crystal & space group & case & method & remark & result & measured \\
\hline
tetragonal LiO & P42/mmc, #131 & - & PBEsol & - & density 1.828 g/cm³; mean distance to the nearest neighbour 1.905 Å; lattice constant a 3.284 Å; lattice constant c 3.864 Å; mean distance from the Li site to its 4 nearest neighbours 1.905 Å & LiO (P63/mmc): density = 2.31 g/cm³ \\
As2Te3 & - & 2D slab, +1.5% uniaxial strain along a shortest lattice vector, other dimensions held & HSE06 & - & electron affinity 4.1 eV & - \\
trigonal Cd2AsBr & P3m1, #156 & - & PBEsol & - & lattice constant a 4.445 Å; lattice constant c 7.139 Å; density 5.161 g/cm³; mean distance to the nearest neighbour 2.628 Å & - \\
monoclinic K2FeCoSe4 & C2, #5 & -2.4% biaxial strain in the (001) plane & PBE & - & density of states within about 0.2 eV of the Fermi level 0.483 states/eV per atom; spin polarisation near the Fermi level 78.97 %; largest spin moment on one atom 2.736 μB; energy relative to the unstrained cell 3.617 meV/atom; mean in-plane stress, positive in tension -0.862 GPa & - \\
TiSiO4 & I-4 & - & PBE & - & bulk modulus 104 GPa & - \\
tetragonal LaAlO3 & I4/mcm, #140 & +1% biaxial strain in the (001) plane & WC & - & calculated smallest direct gap 3.713 eV & unstrained LaAlO3 (R-3c): band gap = 5.6 eV (single crystal, optical measurement) \\
GaSbSeTe2 & - & 2D slab & PBE & doubtful & electron affinity 4.6 eV & - \\
monoclinic Ga2Al2GeO8 & Cm, #8 & +1% uniaxial strain along [001] & PBEsol & - & volume 10 Å³/atom & - \\
MgHgIn4S8 & F-43m & +3% biaxial strain in the (110) plane & r²SCAN & - & density 4.689 g/cm³; mean distance to the nearest neighbour 2.580 Å; shortest distance from Mg to its first shell of neighbours 2.506 Å; longest distance from Mg to its first shell of neighbours 2.563 Å; strain normal to the (110) plane -2.376 % & - \\
hexagonal ScIn2Sb2As & P-6m2, #187 & - & PBE+D3(BJ) & - & energy of formation -0.1 eV/atom & - \\
Li2ZrF6 & P-31m & - & PBE & - & static permittivity 10 & - \\
Cs4MnAs2Cl12 & R-3m & - & PBE & - & mean electron mass 0.54 m_e & - \\
Tl6TeO6 & R-3 & - & PBE & - & lattice constant a 9.724 Å; lattice constant c 11.20 Å; density 7.875 g/cm³; mean distance to the nearest neighbour 2.177 Å; shortest distance from O to its first shell of neighbours 1.976 Å; longest distance from O to its first shell of neighbours 1.976 Å & - \\
trigonal In2NP & P3m1, #156 & - & WC & - & volume 21 Å³/atom & - \\
orthorhombic ordered Hf0.75Zr0.25O2 & Pmm2, #25 & +1.6% biaxial strain in the (100) plane, other dimensions held & PBEsol & - & mean electron mass 0.99 m_e & - \\
orthorhombic NbW3Se8 & Pmm2, #25 & -3% biaxial strain in the (010) plane, other dimensions held & PBE+D3(BJ) & - & mean distance to the nearest neighbour 2.525 Å; shortest distance from Se to its first shell of neighbours 2.520 Å; longest distance from Se to its first shell of neighbours 2.556 Å & - \\
cubic NaBaZrBiO6 & F-43m, #216 & +0.5% biaxial strain in the (001) plane & PBEsol & doubtful & mean electron mass 0.34 m_e & - \\
Mg2FeRhNi4C2 & I4/mmm & - & PET-OMat-S (machine-learned potential) & - & lowest optical phonon at the zone centre (negative if imaginary) 99.83 cm⁻¹ & - \\
monoclinic AgCd2FeTe4 & Cm, #8 & +2% biaxial strain in the (001) plane & PBE & - & density of states within about 0.2 eV of the Fermi level 0.567 states/eV per atom; spin polarisation near the Fermi level -31.51 %; largest spin moment on one atom 3.256 μB; energy relative to the unstrained cell 3.301 meV/atom; mean in-plane stress, positive in tension 0.855 GPa & - \\
tetragonal Ba2TiSnO6 & P4mm, #99 & - & LDA & - & volume 13 Å³/atom & - \\
CoBiO4 & Imma & - & PBE+U & - & net moment 0.0 μB/atom & - \\
Cs2AgInCl6 & Fm-3m & on the lattice of Cs2AgInBr6 & PBEsol & - & calculated smallest direct gap 1.093 eV & - \\
trigonal SnSi5C6 & P3m1, #156 & -3.6% biaxial strain in the (10-10) plane, other dimensions held & MACE-MPA-0 (machine-learned potential) & - & energy relative to the unstrained cell 49.79 meV/atom; mean in-plane stress, positive in tension -21.09 GPa & - \\
orthorhombic GdCu2Al10 & Cmcm, #63 & - & PBE+U & - & energy of formation -0.2 eV/atom & - \\